Cs2S2O6 (P63mc): calculated and measured properties

Volume: calculated: DFT-r2SCAN 20.37 Å³/atom; r2SCAN+rVV10 19.22 Å³/atom; DFT-PBE 22.58 Å³/atom | measured: 20.19 Å³/atom (diffraction)
Debye temperature: calculated: DFT-r2SCAN 187 K | measured: 180.2 K (hexagonal, 293 K, from elastic constants, Hill average of room-temperature constants)